First-principles data

tetragonal W5Nb3 (space group P4/mmm) by DFT-PBEsol -> room-temperature resistivity 5.2 micro-ohm cm
trigonal silver fulminate (AgNCO) (space group R-3), at 4 GPa by PET-OMat-S+D3(BJ) (machine-learned potential) -> volume 14.6 A^3/atom [observed: AgNCO (R-3) at ambient pressure: volume = 16.27 Å³/atom (diffraction)]